BaHo2CuO5 in Pnma was studied in r2SCANh (remark: 4f moments left out), where its spin moment of Cu equals 0.68 μB.
Within r2SCAN+D4, PbF2 in Fm-3m (remark: without LO-TO splitting) is found to have a highest zone-center phonon of 245 cm-1. When PbF2 (Fm-3m) is measured, the highest zone-centre phonon is 257 cm⁻¹ (300 K, Raman scattering).
ferrous aluminate in Fd-3m was studied in BEEF-vdW, with its ensemble's spread, where its formation energy equals -2.44 eV/atom. Measurements on it find a formation enthalpy of -472.18 kcal/mol (298 K).
TbN in Fm-3m was studied in MS2, where its bulk modulus equals 174 GPa. In experiments on it, the bulk modulus is 176 GPa (high-pressure X-ray powder diffraction to 43 GPa).
Within optB88-vdW, cubic Laves phase CePt2 is found to have a formation energy of -1.03 eV/atom.
CsSmGeSe4 in P2_12_12_1 was studied in revPBE+D3, where its lattice constant a equals 6.667 Å, its lattice constant b equals 7.026 Å and its lattice constant c equals 18.352 Å. Experimentally, it has a = 6.707, b = 7.067, c = 18.334 Å (298 K, diffraction, on the paper's own axes).
Sr4V2O4(Se2O5)(SeO3)4 in Fdd2 was studied in revPBE (remark: it relaxed far from the starting structure), where its calculated least direct gap equals 2.65 eV. As measured, Sr4V2O4(Se2O5)(SeO3)4 (Fdd2) has a band gap of 2.66 eV (powder, UV-vis diffuse reflectance).
beta-gallium sesquioxide in C2/m (r²SCAN-relaxed geometry) was studied in r2SCAN with independent particles and HSE06's gap, at 589 nm, where its refractive index equals 1.89 and its birefringence equals 0.0216. As measured, it has a refractive index of 1.95 (β, at 800 nm, approximate, anisotropy very small).
YAB (YAl3(BO3)4) in R32 was studied in r2SCAN+D3, where its bulk modulus equals 209 GPa.
pyrochlore neodymium zirconium oxide was studied in PBE0, where its volume equals 13.9 Å³/atom. As measured, it has a volume of 13.86 Å³/atom (diffraction).
Sr2SnS3F2 in Pnma was studied in r2SCAN+D3, where its calculated least direct gap equals 2.53 eV.
cobalt(II) niobate in Pbcn was studied in PBE+D3 (remark: D3 may have made this false), where its formation energy equals -2.23 eV/atom.
Cs2CuNbSe4 in Fddd was studied in revPBE+D3, where its lattice constant a equals 5.752 Å, its lattice constant b equals 14.511 Å and its lattice constant c equals 25.133 Å. In the lab, Cs2CuNbSe4 (Fddd) shows a = 5.804, b = 14.486, c = 25.418 Å (293 K, diffraction, on the paper's own axes).
Within PBE+D3, beta-yttrium(III) fluoride is found to have a lattice constant a of 6.292 Å, a lattice constant b of 6.906 Å and a lattice constant c of 4.532 Å. Experiment gives YF3 (Pnma) a = 6.354, b = 6.854, c = 4.395 Å (diffraction, on the paper's own axes).
rocksalt sodium bromide in Fm-3m was studied in revTPSS (remark: without LO-TO splitting), where its highest zone-center phonon equals 133 cm-1. When NaBr (Fm-3m) is measured, the highest zone-centre phonon is 135 cm⁻¹ (film, far-infrared transmission).
FeV2O4 in Fd-3m was studied in LAK, where its isotropic shear modulus equals 75.0 GPa, its isotropic Young's modulus equals 199 GPa, its isotropic Poisson's ratio equals 0.329, its elastic constant C11 equals 287 GPa, its elastic constant C12 equals 148 GPa and its elastic constant C13 equals 148 GPa.
zincblende indium monoantimonide in F-43m was studied in HSE06+D3, where its Debye temperature equals 212 K. Experiment gives it a Debye temperature of 200 K (calorimetric, limit at 0 K).
Within r2SCAN0, Cs2AgSbCl6 double perovskite in Fm-3m (on the r2SCAN+rVV10 structure) is found to have a calculated band gap of 3.01 eV.
zincochromite (zinc chromite) was studied in RPBE, where its bulk modulus equals 162 GPa. When it is measured, the bulk modulus is 183.1 GPa (spinel).
Within PBEsol, stannite-type copper cadmium tin selenide is found to have a formation energy of -0.34 eV/atom.
Within revPBE+D3, Ba3V4O13 in C2/c (remark: of the electrons alone, at long wavelengths) is found to have a refractive index of 1.86 and a birefringence of 0.0560.
caesium triborate in P2_12_12_1 was studied in revPBE, where its volume equals 15.4 Å³/atom. In experiments on CsB3O5 (P212121), the volume is 13.35 Å³/atom (diffraction).
Within HSE06, indium orthovanadate in Cmcm (r²SCAN-relaxed geometry) is found to have a calculated band gap of 4.70 eV.
orthorhombic Sb2Se3 in Pnma (on the r2SCAN+rVV10 structure) was studied in LC-ωPBE, where its calculated least direct gap equals 5.24 eV. Experiment gives it a smallest direct gap of 1.22 eV.
Within r2SCAN0, EuWO4 in I41/a is found to have a volume of 14.5 Å³/atom.
greenockite (cadmium monosulfide) was studied in r2SCAN, where its electronic permittivity equals 5.40. Measurements on it find an electronic permittivity of 5.4 (wurtzite).
wurtzite zinc monosulfide in P6_3mc (r²SCAN-relaxed geometry) was studied in an optimally tuned hybrid with spin-orbit coupling, where its calculated least direct gap equals 4.06 eV. Measurements on it find a band gap of 3.87 eV.
Within BEEF-vdW, yellow-phase caesium lead triiodide is found to have a volume of 50.2 Å³/atom. As measured, CsPbI3 (Pnma) has a volume of 44.51 Å³/atom (295 K, diffraction).
alpha-cobaltous iodide in P-3m1 was studied in vdW-DF3-opt2, where its lattice constant a equals 3.857 Å and its lattice constant c equals 6.198 Å. Experiment gives it a = 3.97, c = 6.66 Å (CdI2 type (C6)).
CeRh3 in Pm-3m was studied in r2SCAN, where its lattice constant a equals 4.032 Å. As measured, CeRh3 (Pm-3m) has a = 4.015 Å (polycrystal, powder X-ray diffraction).
olivine-type cadmium orthogermanate in Pnma was studied in optB86b-vdW, where its formation energy equals -1.49 eV/atom.
Within AM05, CaZn2 in Imma is found to have a formation energy of -0.26 eV/atom. As measured, it has a formation enthalpy of -22.5 kcal/mol (298 K).